Calculated properties

SrAg2GaSn (Imm2, orthorhombic) / optB88-vdW / calculated band gap: 0.00 eV
BaCdCu2P2 (P-3m1, trigonal) / DFT-PBEsol (remark: without LO-TO splitting) / highest zone-center phonon: 258 cm⁻¹
TaVO5 (P-1, triclinic) / r2SCAN+D3(BJ) / energy of mixing from Ta2O5 and V2O5 in the C2/c structure: 22.29 meV/atom
ZrRu2Zn (P4/mmm, tetragonal) / DFT-PBEsol / volume: 14.9 Å³ per atom
Ti5Mo (Cmmm) / DFT-PBEsol / density: 5.682 g/cm³ / mean distance to the nearest neighbour: 2.666 Å / lattice constant a: 4.534 Å / lattice constant b: 13.85 Å / lattice constant c: 3.121 Å / mean distance from the Mo site to its 8 nearest neighbours: 2.655 Å
bismuth copper oxysulfide (P4/nmm, tetragonal) / DFT-HSE06 / calculated smallest direct gap: 1.579 eV; vs experiment: band gap = 1.07 eV (approximate)
Fe2Co2Al (R-3m, rhombohedral) / r2SCAN+rVV10 / formation energy: -0.29 eV per atom
SrLaAu2P2 (P-3m1) / SCAN / density of states within about 0.2 eV of the Fermi level: 0.336 states/eV per atom
Hg6SeSTe4 (C2, monoclinic) / PET-MAD-S 1.6 (machine-learned potential) / shear modulus (Hill average): 8.80 GPa / Young's modulus (Hill average): 21.73 GPa / highest zone-centre vibration of the computed cell: 317.4 cm⁻¹ / energy of mixing from Hg3SeTe2 and Hg3STe2 in the C2 structure: 0.465 meV/atom / Poisson's ratio (Hill average): 0.235 / longitudinal speed of sound in a polycrystal: 1.776 km/s
Zr5Ga (P4/mmm) / DFT-r2SCAN / volume: 21.9 Å³ per atom
gamma-gallium selenide, +3% [11-20]/[1-100] shear strain / DFT (LDA) / energy relative to the unstrained cell: 2.555 meV/atom / shear stress: 1.151 GPa
Ba2Mg2P2O (I4/mmm, tetragonal) / GAM / volume: 23.3 Å³ per atom
RbNaZnO2 (I4mm, tetragonal) / N12 / formation energy: -1.11 eV per atom
WPt2Ni (I4/mmm), on the lattice of WRu2Ni / DFT-HSE06 / magnetic moment: 0.05 μB per atom
SrAg4P2 (R-3m) / DFT-r2SCAN / lowest optical phonon at the zone centre (negative if imaginary): 36.89 cm⁻¹
ZrNb2Pt (P4_2/mmc, tetragonal) / DFT-PBEsol (remark: without LO-TO splitting) / highest zone-center phonon: 292 cm⁻¹
Fe2Pd3Au (P4/mmm, tetragonal) / r2SCAN+SOC / magnetic moment: 1.22 μB per atom
Y3Ir2Au (P4/mmm, tetragonal) / DFT-PBEsol / bulk modulus: 121 GPa
Sn5Si7 (Cm, monoclinic), 1.5 GPa / DFT-r2SCAN / density of states within about 0.4 eV of the Fermi level: 0.091 states/eV per atom
Zr2InAl (Cmmm, orthorhombic) / DFT-PBEsol / density: 6.703 g/cm³ / mean distance to the nearest neighbour: 3.046 Å / lattice constant a: 6.104 Å / lattice constant b: 8.570 Å / lattice constant c: 3.071 Å / mean distance from the In site to its 12 nearest neighbours: 3.051 Å
2H-gold / MS2 / density of states within about 0.4 eV of the Fermi level: 0.298 states/eV per atom
Ti7MnGe4 (C2/m), +0.8% biaxial strain in the (001) plane / DFT-HSE06 / density of states within about 0.4 eV of the Fermi level: 0.528 states/eV per atom / energy relative to the unstrained cell: 2.262 meV/atom / mean in-plane stress, positive in tension: 2.822 GPa
VP (P-6m2) / PET-MAD-S 1.6 (machine-learned potential) / volume: 13.2 Å³ per atom; vs experiment: VP (P63/mmc): volume = 13.62 Å³/atom (diffraction)
Pb3CdTe4 (Pmmm), -2% biaxial strain in the (001) plane / PET-OMAD-S (machine-learned potential) / volume: 31.1 Å³ per atom
SnBi2Te4 (R-3m, rhombohedral) / r2SCAN+rVV10 / density: 7.293 g/cm³ / mean distance to the nearest neighbour: 3.099 Å / lattice constant a: 4.416 Å / lattice constant c: 42.35 Å / mean distance from the Bi site to its 6 nearest neighbours: 3.167 Å; vs experiment: density = 7.49 g/cm³ (trigonal, calculated from lattice parameters), a = 4.404, c = 41.623 Å (powder X-ray diffraction at room temperature)
Fr2CdH4 (I4/mmm, tetragonal) / SOGGA / shear modulus (Hill average): 11.46 GPa / Young's modulus (Hill average): 28.20 GPa / elastic constant C11: 35.58 GPa / elastic constant C12: 12.83 GPa / elastic constant C13: 8.26 GPa
Ti2Ge (P4/nmm, tetragonal) / r2SCAN-L / calculated band gap: 0.00 eV
CuIn2PSe2 (I-4m2, tetragonal) / DFT-PBEsol / formation energy: -0.34 eV per atom
Zr2VTiSi4 (Pm) / HISS+SOC / density of states within about 0.2 eV of the Fermi level: 0.279 states/eV per atom
SrMg2Cu2 (I4/mmm, tetragonal) / DFT-PBEsol / volume: 21.5 Å³ per atom
KAu2PSe4 (I222, orthorhombic), 4.5 GPa / evGW0@r2SCAN / calculated band gap: 1.11 eV
Sr2AuP (R3m, rhombohedral) / optB88-vdW / bulk modulus: 39 GPa